First-principles data

Calculations on AsGa2AlSb4 (space group P-4m2) with PET-OMAD-S (machine-learned potential) yield a C11 of 65.67 GPa, a C12 of 35.57 GPa, a C13 of 40.88 GPa, a C33 of 49.84 GPa and a C44 of -135.3 GPa. With SCAN, we obtain for HfVS4 (space group Pc) a magnetic moment per atom of 0.17 μB per atom. With PBE+D3(BJ), we obtain for InS (space group C2/m) (biaxially strained by +2% in the (010) plane) a lowest optical-branch frequency at the BZ center (negative for an imaginary mode) of 56.35 cm⁻¹. With DFT-PBEsol, we obtain for Sn4S5Se3 (space group Cm) an electron effective mass m* of 0.34 m_e. With PET-OMAD-S (machine-learned potential), we obtain for BiSn (space group Fm-3m) ([110] axis strained uniaxially by +1%) a strain-induced change in total energy of 0.349 meV/atom and a uniaxial stress σ (positive in tension) of 0.368 GPa. Calculations on CuAgCr2Ti2S8 (space group Imm2) (+3% uniaxial strain along [100], other dimensions held) with DFT-r2SCAN (remark: doubtful: the gap is so narrow that the bands may be crossed or inverted) yield a theoretical E_gap of 0.11 eV. With DFT-r2SCAN, we obtain for SbAsTa2O8 (space group P1) a directional harmonic mean hole mass ⟨1/mh*⟩⁻¹ of 1.217 m_e. Calculations on a two-dimensional crystal of MoS₅SeW₂ (uniaxial strain of -0.5% parallel to the shortest primitive vector) with HSE06@PBE (remark: doubtful) yield an electron affinity of 3.62 eV. With DFT-PBE, we obtain for BrF₅Li₆ (space group P2/m) (at 6 GPa) a volume per atom of 10.0 Å3/atom. Calculations on ordered Pd₂Ge₀.₅Si₀.₅ (space group P-6m2) (at 1.5 GPa) with DFT-PBE yield a relative volume change of -0.944 %. With DFT-PBE, we obtain for CaHfO₈Ta₂ (space group P2) ([001] axis strained uniaxially by -1.6%) a longest Ta bond length in the first coordination shell of 2.066 Å and a mean transverse strain ε_trans of 0.514 %. Calculations on BiClCuSb (space group P3m1) (at 2 GPa) with GLLB-SC (remark: doubtful) yield a directional harmonic mean hole mass ⟨1/mh*⟩⁻¹ of 0.192 m_e. Calculations on O₄VW (space group P2₁/c) (FM) with LDA+U yield a magnetic moment per atom of 0.36 μB per atom. Calculations on CaMnFeP2 (space group I-4m2) (+1% biaxial strain in the (001) plane) with DFT-r2SCAN yield a theoretical E_gap of 0.00 eV. Calculations on titanite-type MnO₅Si₂ (FM) with DFT-PBEsol yield an E_f of -2.41 eV atom⁻¹. With DFT-PBE, we obtain for xenotime-type LuO₄P (at 15 GPa) a theoretical minimum direct band gap of 6.779 eV. Measurements on LuO4P (I41/amd) at ambient pressure find a band gap of 8.27 eV (approximate value). Calculations on MoN₆W₅ (space group Pmm2) with LAK yield a theoretical E_gap of 0.00 eV. With vdW-DF-cx, we obtain for GePdV (space group P4/nmm) a DOS within ~0.2 eV of EF of 0.961 states/eV per atom. Calculations on GeSi₃TaV₃ (space group Pmm2) (at the lattice parameters of TaTi₃Si₃Ge) with DFT-PBEsol yield a DOS within ~0.2 eV of EF of 0.799 states/eV per atom. Calculations on ordered Ge₀.₂₅Si₀.₇₅ (space group P3m1) (biaxially strained by +2% in the (10-10) plane) with DFT (LDA) (remark: without LO-TO splitting) yield a highest phonon wavenumber at q = 0 (without LO–TO splitting) of 479 cm⁻¹. In experiments on Ge0.25Si0.75 (diamond-type random alloy, Fd-3m), the highest zone-centre phonon is 502 cm⁻¹ (film, 300 K, Raman scattering). Calculations on S₂W (space group P6₃/mmc) (biaxially strained by +3% in the (0001) plane) with GW (G0W0 from PBE) yield a theoretical E_gap of 1.09 eV. In experiments on unstrained S2W (P63/mmc), the band gap is 1.35 eV (indirect). Calculations on rock-salt CTa ([111] axis strained uniaxially by -3%) with PET-OMat-S (machine-learned potential) yield a volume per atom of 11.1 Å3/atom. As measured, unstrained CTa (Fm-3m) has a volume of 11.04 Å³/atom (diffraction). With DFT-PBEsol, we obtain for In₃Sn (space group I4/mmm) an E_f of 0.00 eV atom⁻¹. With PBE+U, we obtain for As₂EuIr₂ (space group P3₂21) an E_f of -0.61 eV atom⁻¹.